At the DFT-PBE level, the ordered Hf0.5Zr0.5O2 (100) surface [Pmmn] (film thickness 5.4 Å) shows an electron affinity χ of 2.10 eV. According to DFT-PBE, a sheet of Sn3S5Se [R3] (1 layer) (remark: doubtful) has an IP of 6.64 eV. According to DFT-PBE, vanadium difluoride [P42/mnm] has a formation energy of -2.47 eV atom⁻¹. At the DFT-PBE level, the VMnN (110) surface [I41md] (film thickness 4.2 Å) (remark: doubtful) shows a surface energy σ of 2.15 J m⁻². At the DFT-PBEsol level, the (101) surface of Th3Ge2 [P4/mbm] (5.5 Å film) shows a vacuum work function of 3.30 eV. At the PBE+D3(BJ) level, a 2D sheet of TiMoS4 [Pm] (1-layer-thick film) shows an energy of cleavage of 0.56 J m⁻². At the PET-OMat-S (machine-learned potential) level, cubic barium metatitanate [Pm-3m] shows a mean atomic volume of 13.1 Å³/atom. Measurements on it find a volume of 13.14 Å³/atom (298 K, diffraction). At the DFT-PBE level, anti-NiAs-type niobium(III) nitride shows an a of 2.983 Å and a cell parameter along the c axis of 5.564 Å. As measured, NbN (P63/mmc) has a = 2.968, c = 5.535 Å (δ', anti-NiAs type, nominal formula, NbNx). According to revTPSS, the (110) surface of CsKSe [F-43m] (8.5 Å film) has an IP of 3.36 eV. According to DFT-PBE, the Tl2WCl6 (111) surface [Fm-3m] (film thickness 5.8 Å) has a mean density of states in a window of roughly ±0.2 eV centred on EF of 1.289 states/eV per atom. At the EAM (force field) level, AgCuAl3 [P3m1] shows a mean atomic volume of 17.2 Å³/atom. At the DFT-PBEsol level, P substituting for C in Si2CGe [P63mc] (1 in 8) shows a mean density of states in a window of roughly ±0.4 eV centred on EF of 0.196 states/eV per atom.